crystal  symmetry  case  method  remark  result  experiment
InAl2B2Sb4As  Imm2  -  M06-SX  -  theoretical smallest direct gap 1.126 eV  -
tetragonal IrNiSi  P4/nmm  -  DFT (r2SCAN)  -  lattice constant a 3.512 Å; lattice constant c 5.980 Å; density 12.56 g/cm³; mean distance to the nearest neighbour 2.330 Å; shortest distance from Ni to its first shell of neighbours 2.322 Å; longest distance from Ni to its first shell of neighbours 2.748 Å  -
Ba7Y3O2  Cmmm  on the lattice of Ba7In3O2  DFT-PBEsol  -  elastic Debye temperature 178.8 K  -
trigonal Al₂TeO₆  P3̄1m  +1.5% biaxial strain parallel to (112̄0)  HLE16  doubtful  hole mass (harmonic mean over directions) 1.050 m_e  -
orthorhombic BaFeN₃  Pmc2₁  -  DFT (r2SCAN)  -  volume 17.2 Å³ per atom  -
monoclinic TaSn₂Pt₂S₁₀  C2/m  using the TaSn₂Pt₂Se₁₀ cell parameters  SCAN+rVV10  -  theoretical band gap 0.00 eV  -
monoclinic YScN₂  C2/m  -4.5% [010] uniaxial strain, lateral dimensions fixed  DFT-PBEsol  -  energy relative to the unstrained cell 32.59 meV/atom; uniaxial stress, positive in tension -18.75 GPa  -
hexagonal cesium cobalt trichloride  P6₃/mmc  +0.75% biaxial strain parallel to (0001)  MACE-MPA-0 (machine-learned potential)  -  energy relative to the unstrained cell 0.283 meV/atom; mean in-plane stress, positive in tension 0.208 GPa  -
orthorhombic strontium arsenide  Fdd2  -  DFT-PBEsol  doubtful  hole mass (harmonic mean over directions) 1.542 m_e  -
cubic potassium hexabromoosmate(IV)  Fm3̄m  under uniaxial strain of +1% in the [111] direction  DFT (r2SCAN)  -  volume 30.9 Å³ per atom  unstrained K2OsBr6 (Fm-3m): volume = 30.35 Å³/atom (diffraction)
tetragonal zirconium titanate  P4̄2₁m  +2% [001] uniaxial strain, lateral dimensions fixed  TASK  -  hole mass (harmonic mean over directions) 2.336 m_e  -
tetragonal HfPdMn  I4mm  -  r2SCAN+rVV10  not the ground state  formation energy -0.46 eV per atom  -